First-principles data

Crystal & Space group & System & Theory & Remark & Highest Γ-point phonon frequency [cm^-1] & observed \\
\hline
Cu2 Zr1 & P2$_1$/m, #11 & on the lattice of ZrGe2 & r²SCAN & without LO-TO splitting & 219 & - \\
Hf4TaW3Si4 & I-42m & -0.75% biaxial strain in the (001) plane & r²SCAN & without LO-TO splitting & 380 & - \\
chalcopyrite magnesium silicon diphosphide & I$\bar{4}$2d, #122 & on the lattice of CdSiP2 & PET-OMAD-S (machine-learned potential) & without LO-TO splitting & 466 & - \\
Ca1 Cu1 La1 Pd1 & F$\bar{4}$3m, #216 & - & LDA & without LO-TO splitting & 185 & - \\
ordered ZnS$_{0.5}$Se$_{0.5}$ & I$\bar{4}$2d, #122 & +1% biaxial strain in the (110) plane, other dimensions held & GGA-PBEsol & without LO-TO splitting & 304 & - \\
Cs2MoOF5 & I4mm & -1.2% biaxial strain in the (001) plane & PET-OMat-S+D3(BJ) (machine-learned potential) & without LO-TO splitting & 847 & - \\
Lu3TeS2 & P-3m1 & - & HSE & without LO-TO splitting & 293 & - \\
ordered ScAl$_{0.25}$Ga$_{0.75}$ & Cm, #8 & at 20 GPa & GGA-PBEsol & without LO-TO splitting & 416 & - \\
PtTe2 & P-3m1 & - & HISS & without LO-TO splitting & 186 & - \\
B8 aluminium arsenide & - & +1% uniaxial strain along [0001] & r²SCAN & without LO-TO splitting & 401 & unstrained AlAs (zinc blende, F-43m): highest zone-centre phonon 363 cm⁻¹ (Raman) \\
Ag1 Ca1 Cu1 & Imma, #74 & - & MACE-MPA-0 (machine-learned potential) & without LO-TO splitting & 174 & - \\
ilmenite-type MgGeO3 & R-3 & - & r²SCAN+D3(BJ) & without LO-TO splitting & 722 & highest zone-centre phonon 722 cm⁻¹ (powder, Raman and infrared spectroscopy) \\
SrLa2TiO6 & R-3 & - & r²SCAN & without LO-TO splitting & 667 & - \\
AgCuMgSiTe4 & I-4 & - & r²SCAN & without LO-TO splitting & 348 & - \\
H6 Ir1 K1 Li1 Rb1 & F$\bar{4}$3m, #216 & - & HSE & without LO-TO splitting & 2227 & - \\
cubic stannic oxide & Pa$\bar{3}$, #205 & -0.5% uniaxial strain along [111] & r²SCAN & without LO-TO splitting & 659 & unstrained SnO2 (rutile, P42/mnm): highest zone-centre phonon 776 cm⁻¹ (single crystal, B2g, Raman) \\
CaAl2O4 & Fd-3m & - & SevenNet-l3i5+D3(BJ) (machine-learned potential) & without LO-TO splitting & 759 & - \\
InGaS3 & Cmc21 & -0.75% biaxial strain in the (010) plane & PET-OMat-S+D3(BJ) (machine-learned potential) & without LO-TO splitting & 382 & - \\
Ag1 Al2 Li1 S4 & I$\bar{4}$, #82 & on the lattice of LiAgAl2Se4 & r²SCAN & without LO-TO splitting & 380 & - \\
Cd1 Mg1 Pd3 Si1 & R3m, #160 & +1.6% uniaxial strain along [1-100] & MACE-MPA-0 (machine-learned potential) & without LO-TO splitting & 327 & - \\
scandium monogermanide & Cmcm, #63 & - & PET-OMAD-S (machine-learned potential) & without LO-TO splitting & 268 & - \\
Ca1 Rh2 Si1 Tl1 & I4mm, #107 & at 5 GPa & GGA-PBEsol & without LO-TO splitting & 403 & - \\
Cu3 Nb1 Ru3 Ta2 Ti3 & Cmm2, #35 & - & HSE & without LO-TO splitting & 297 & - \\
Mo5 Ta1 W2 & I4/mmm, #139 & - & r²SCAN & without LO-TO splitting & 262 & - \\